DFT results

Within DFT-PBE, NaGaSi2O6 clinopyroxene (ε_[100] = +1.5%, uniaxial) is found to have a volume of 11 A^3/atom. Experiment gives unstrained NaGaSi2O6 (C2/c) a volume of 10.40 Å³/atom (145 K, diffraction).
Within DFT-PBEsol, rhombohedral indium gallium aluminum sulfide In2GaAlS6 (R3) is found to have a volume of 20 A^3/atom.
orthorhombic HfZrSi2O8 (Immm) was studied in SevenNet-0 (machine-learned potential), where its volume equals 10 A^3/atom.
Within DFT-PBEsol, monoclinic Co4Ni4Si3Ge (Pm) is found to have a computed bandgap of 0.0 eV.
trigonal barium hafnium tin oxide Ba3Hf2SnO9 (P-3m1) was studied in MACE-MPA-0 (machine-learned potential), where its B0 equals 150 GPa.
hexagonal niobium molybdenum nitride NbMoN2 (P-6m2) was studied in DFT-PBE, where its density equals 8.543 g/cm³, its average nearest-neighbor distance equals 2.201 Å, its unit-cell parameter a equals 2.919 Å, its cell parameter along the c axis equals 5.713 Å and its mean distance between the niobium site and the 6 closest atoms equals 2.226 Å.
Within GW (G0W0 from PBE), trigonal beryllium zinc selenide BeZnSe2 (P3m1) is found to have a computed bandgap of 3.1 eV.
paraelectric hexagonal YMnO3 (P63/mmc) (+1% biaxial strain in the (10-10) plane) was studied in PET-OMat-S (machine-learned potential), where its volume equals 13 A^3/atom. In the lab, unstrained YMnO3 (P63cm) shows a volume of 12.49 Å³/atom (diffraction).
Within PBE0@PBE, monoclinic GeSi3O8 (C2/m) (+3% biaxial strain parallel to (100), zero out-of-plane strain) is found to have a computed bandgap of 5.4 eV.
monoclinic Ge3Si3N8 (Pm) (under biaxial strain of +1% in the (100) plane) was studied in PET-MAD-S 1.6+D3(BJ) (machine-learned potential), where its volume equals 11 A^3/atom.
rhombohedral GeSe (under biaxial strain of -1% in the (0001) plane) was studied in DFT-PBE, where its strain energy Es equals 1.424 meV per atom and its average in-plane stress (tensile positive) equals -0.953 GPa.
Within DFT-PBEsol, PtTe2 (P-3m1) (-1% biaxial strain in the (10-10) plane) is found to have a min. optical phonon freq. at Γ (imag. as negative) of 106.3 cm⁻¹.
Within r2SCAN+D3(BJ), TiF2Cl2 (Cmmm) (-0.5% biaxial strain in the (010) plane) is found to have a volume of 22 A^3/atom.
tetragonal aluminum indium gallium arsenide AlInGa2As4 (P-4m2) (uniaxially strained by -2.25% along [110], zero transverse strain) was studied in DFT-PBEsol, where its strain energy Es equals 4.070 meV per atom and its uniaxial stress (tension positive) equals -2.326 GPa.
Within PET-OMAD-S+D3(BJ) (machine-learned potential), tetragonal Mg5S2Se2Te (I-4m2) is found to have a B0 of 50 GPa.
Within DFT-r2SCAN, monoclinic SnGe3O4 (Pm) is found to have a direction-averaged hole mass mh (harmonic mean) of 0.569 mₑ.
10H-SiC (P3m1) (+1.2% biaxial strain in the (0001) plane) was studied in DFT-PBEsol, where its strain along the (0001) plane normal equals -0.251 %.
HfN (Fm-3m) (on the lattice of TiN) was studied in DFT-r2SCAN, where its density of electronic states g(E) within roughly 0.2 eV on either side of the Fermi level equals 0.236 states/eV per atom, its mean Fermi speed equals 13.16 10⁵ m/s, its arithmetic mean of the Voigt and Reuss shear moduli equals 267.1 GPa, its Hill Young's modulus EH equals 698.6 GPa, its elastic stiffness coefficient c11 equals 1366 GPa and its elastic stiffness coefficient c12 equals 225.8 GPa. When unstrained HfN (NaCl type, Fm-3m) is measured, the Young's modulus is 464 GPa. When unstrained HfN (rock salt, Fm-3m) is measured, the shear modulus is 174 GPa.
Within BLYP, rhombohedral zirconium nitride Zr3N (R-3c) (under biaxial strain of -2.25% in the (0001) plane) is found to have a volume of 18 A^3/atom.
Within DFT-PBE, rhombohedral tantalum niobium carbide Ta4NbC5 (R-3m) (ε_[0001] = -3%, uniaxial) is found to have a unit-cell parameter a of 3.195 Å, a cell parameter along the c axis of 37.63 Å, a density of 13.13 g/cm³, an average nearest-neighbor distance of 2.227 Å, a shortest Ta–neighbor distance in the first coordination shell of 2.220 Å and a longest Ta bond length in the first coordination shell of 2.233 Å.
monoclinic hafnium chloride HfCl4 (P2/c) (under biaxial strain of -1.5% in the (001) plane) was studied in PBE+D3(BJ), where its unit-cell parameter a equals 6.212 Å, its unit-cell parameter b equals 7.277 Å, its cell parameter along the c axis equals 6.188 Å, its density equals 3.982 g/cm³, its average nearest-neighbor distance equals 2.375 Å and its shortest Cl–neighbor distance in the first coordination shell equals 2.307 Å. Experiment gives HfCl4 (P2/c) a = 6.327, b = 7.377, c = 6.2 Å (diffraction, on the paper's own axes). Experiment gives unstrained HfCl4 (P2/c) a density of 3.9 g/cm³.
hexagonal Ir (P6_3/mmc) was studied in PW91, where its volume equals 15 A^3/atom. In the lab, Ir (Fm-3m) shows a volume of 14.15 Å³/atom (diffraction).
Within DFT-PBE, orthorhombic AuCd intermetallic (Pnma) (remark: doubtful: it includes the strain energy of another functional's geometry) is found to have a formation enthalpy of -0.2 eV per atom. Experimentally, AuCd (phase not stated) has a formation enthalpy of -9.28 kcal/mol (298.15 K).
Within revPBE, monoclinic scandium indium yttrium nitride Sc2InYN4 (P2/m) is found to have a computed bandgap of 0.8 eV.
Within DFT-PBEsol, TaNbW2 (F-43m) is found to have an elastic stiffness coefficient c44 of 66.50 GPa, a Poisson's ratio (Hill) of 0.360, a polycrystalline longitudinal sound velocity of 4.755 km/s, an isotropic aggregate VS of 2.222 km/s and a Debye temperature (elastic) of 292.8 K.
Within DFT-PBE, orthorhombic CsFe2In9 intermetallic (Cmmm) is found to have a maximum local spin moment of 1.740 Bohr magnetons.
Within PET-OMat-S (machine-learned potential), monoclinic AuCu4Al5 intermetallic (Cm) is found to have a formation enthalpy of -0.2 eV per atom.
cubic BaTiO3 was studied in DFT-PBEsol, where its computed bandgap equals 1.7 eV. As measured, it has a band gap of 3.41 eV (thermal gap from high-temperature equilibrium conductivity (above 600 C), conductivity minimum vs PO2).
trigonal zirconium tungsten nitride ZrW5N6 (P-31m) was studied in DFT-r2SCAN, where its density of electronic states g(E) within roughly 0.4 eV on either side of the Fermi level equals 0.421 states/eV per atom.
cubic GeCoSi (F-43m) was studied in SevenNet-0 (machine-learned potential), where its polycrystalline longitudinal sound velocity equals 5.033 km/s, its isotropic aggregate VS equals 1.659 km/s and its Debye temperature (elastic) equals 234.1 K.
β′-AgZn was studied in revPBE, where its density of electronic states g(E) within roughly 0.2 eV on either side of the Fermi level equals 0.249 states/eV per atom and its mean Fermi speed equals 14.96 10⁵ m/s.
cubic Li3Pb intermetallic (Fm-3m) was studied in DFT-r2SCAN, where its B0 equals 27 GPa.